Simulation summary

| crystal | symmetry | case | method | remark | mean atomic volume [A^3/atom] | lab value |
|---|---|---|---|---|---|---|
| orthorhombic GeSi₄C | Imm2, orthorhombic | - | PET-OMat-S (machine-learned potential) | - | 17.1 | - |
| monoclinic ordered Zr₀.₅Ti₀.₅PdSi₂ | Pm, monoclinic | +0.75% biaxial strain in the (001) plane | PBEsol | - | 15.3 | - |
| trigonal WReSeTe₃ | P3m1, trigonal | - | vdW-DF-cx | - | 23.5 | - |
| monoclinic ordered BiSbSe₀.₅Te₂.₅ | Cm, monoclinic | - | PET-MAD-S 1.6+D3(BJ) (machine-learned potential) | - | 32.8 | - |
| tetragonal Ru₃Ni | I4/mmm, tetragonal | at 2 GPa | r²SCAN | - | 12.8 | - |
| monoclinic ordered MgNi₅As₁.₅P₀.₅ | C2, monoclinic | -1.5% biaxial strain in the (010) plane | CHGNet 0.3.0 (machine-learned potential) | - | 13.0 | - |
| Ta4V5 | I4/mmm | - | PET-OMat-S (machine-learned potential) | - | 15.7 | - |
| hexagonal CeFe₂In₃ | P6/mmm, hexagonal | - | PBEsol | doubtful | 20.0 | - |
| trigonal Al₂Cu | P3̄m1, trigonal | - | MS1 | - | 14.5 | Al2Cu (I4/mcm): volume 14.96 Å³/atom (diffraction) |
| Ag2CuPO4 | P1 | +0.8% uniaxial strain along [001] | PBEsol | - | 12.5 | - |
| orthorhombic ZrTaPd₈ | Cmmm, orthorhombic | - | HSE06 | - | 15.8 | - |
| orthorhombic NiAl₃ | Pmmm, orthorhombic | -0.8% biaxial strain in the (010) plane | PET-OMAD-S (machine-learned potential) | - | 13.6 | - |